C7H11N3O (P21/m): calculated and measured properties

### Volume
| source | value | notes |
|---|---|---|
| r2SCAN+rVV10 | 8.6 Å³/atom | calculated |
| measured | 9.08 Å³/atom | 123 K, diffraction |